{"formula": "Cl1 H1 Se1 Zr1", "sg": "No. 160", "xc": "HSE06+D3(BJ)", "average volume per atom [Å³ per atom]": 17}
{"formula": "ordered Hf0.5Ti0.5GaSb", "sg": "No. 74", "xc": "PBEsol", "average volume per atom [Å³ per atom]": 20}
{"formula": "In2S3", "sg": "I41md", "xc": "r2SCAN", "average volume per atom [Å³ per atom]": 31, "expt.": "In2S3 (R-3c): volume = 21.83 Å³/atom (diffraction)"}
{"formula": "V3C4 (vanadium carbide)", "sg": "No. 71", "xc": "MS-PBEl", "average volume per atom [Å³ per atom]": 8}
{"formula": "intermetallic Ni2AuSn2", "sg": "No. 156", "case": "at a pressure of 12 GPa", "xc": "PBEsol", "average volume per atom [Å³ per atom]": 15}
{"formula": "LaSn2Sb (lanthanum tin antimonide)", "sg": "No. 123", "xc": "HSE06", "average volume per atom [Å³ per atom]": 28}
{"formula": "Br2 Hg1 I2 Na2", "sg": "No. 1", "xc": "HSE03+SOC", "average volume per atom [Å³ per atom]": 42}
{"formula": "As1 Ga4 N2 Sb1", "sg": "No. 25", "xc": "PBEsol", "average volume per atom [Å³ per atom]": 18}
{"formula": "intermetallic Ti4Mo", "sg": "No. 12", "xc": "r2SCAN", "average volume per atom [Å³ per atom]": 17}
{"formula": "P1 Si2 Zr6", "sg": "No. 189", "xc": "AM05", "average volume per atom [Å³ per atom]": 19}
{"formula": "KGaSe2 (potassium gallium selenide)", "sg": "No. 15", "case": "(001) plane strained biaxially by +1.6%", "xc": "r2SCAN", "average volume per atom [Å³ per atom]": 31}
{"formula": "CaPt3Si", "sg": "I4mm", "xc": "PET-OMat-S (machine-learned potential)", "average volume per atom [Å³ per atom]": 18}
{"formula": "As1 Ga1 S4", "sg": "No. 82", "case": "at a pressure of 4.5 GPa", "xc": "rev-vdW-DF2", "average volume per atom [Å³ per atom]": 20}
{"formula": "intermetallic Ir8PdPt", "sg": "No. 83", "xc": "LDA", "average volume per atom [Å³ per atom]": 14}
{"formula": "SnIrF6", "sg": "R-3", "xc": "PBEsol", "remark": "doubtful", "average volume per atom [Å³ per atom]": 15}
{"formula": "Ba2 F1 In1 O3", "sg": "No. 129", "case": "(001) plane strained biaxially by -1%", "xc": "PBEsol", "average volume per atom [Å³ per atom]": 17}